At the r2SCAN+D3(BJ) level, monoclinic Ga₄TeSe₃ [Cm, No. 8] (uniaxial strain ∥ [010]: +2.4%, transverse dimensions constant) shows a calculated smallest direct gap of 0.956 eV. At the HSE level, rhombohedral Sr₂HfPbO₆ [R3, No. 146] shows a calculated smallest direct gap of 4.163 eV and a hole mass (harmonic mean over directions) of 1.040 m_e. According to HSE03, hexagonal CsMgCl₃ [P6₃/mmc, No. 194] has a calculated smallest direct gap of 6.431 eV. In experiments on it, the band gap is 8.5 eV. According to HSE06@PBE, monoclinic Ga₃Al₅As₈ [Cm, No. 8] (uniaxial strain ε = +1.5% along [001]) has a calculated smallest direct gap of 1.708 eV. At the GGA-PBEsol level, orthorhombic Li₂HgSiS₂Se₂ [Fmm2, No. 42] shows a calculated smallest direct gap of 1.526 eV. At the SG4 level, C2H5O3Re [P21/c] (at 1.5 GPa) shows a calculated smallest direct gap of 3.705 eV. At the r²SCAN level, In2TeSe [P-3m1] shows a calculated smallest direct gap of 0.623 eV. At the HSE level, cubic Ti₆Tl₂O [Fm3̄m, No. 225] shows a calculated smallest direct gap of 0.446 eV. According to DD-r2SCANH, InScB2N4 [I-42m] (on the lattice of InGaB2N4) has a calculated smallest direct gap of 3.674 eV. According to LDA, monoclinic AuCl₃ [P2₁/c, No. 14] (biaxially strained by +2% in the (001) plane) has a calculated smallest direct gap of 1.004 eV. According to PBEsol+D3(BJ), C3H8ClNO4 [P21/c] has a calculated smallest direct gap of 6.364 eV. At the HISS level, urea (CH₄N₂O) (P = 2 GPa) shows a calculated smallest direct gap of 7.631 eV and a hole mass (harmonic mean over directions) of 4.288 m_e. Measurements on CH4N2O (P-421m) at ambient pressure find an optical gap of 6.18 eV (optical data). According to GW (G0W0@PBE), cubic CsNa₂As [Fm3̄m, No. 225] has a calculated smallest direct gap of 1.203 eV. According to WC, double perovskite Ba₂MgMoO₆ has a calculated smallest direct gap of 2.145 eV. As measured, it has a band gap of 2.7 eV (powder, diffuse reflectance). According to HSEsol, SeO3 [P-421c] (at 2 GPa) has a calculated smallest direct gap of 4.227 eV. According to HSE06+D3, C4H6N2S3 [P21/c] has a calculated smallest direct gap of 3.782 eV.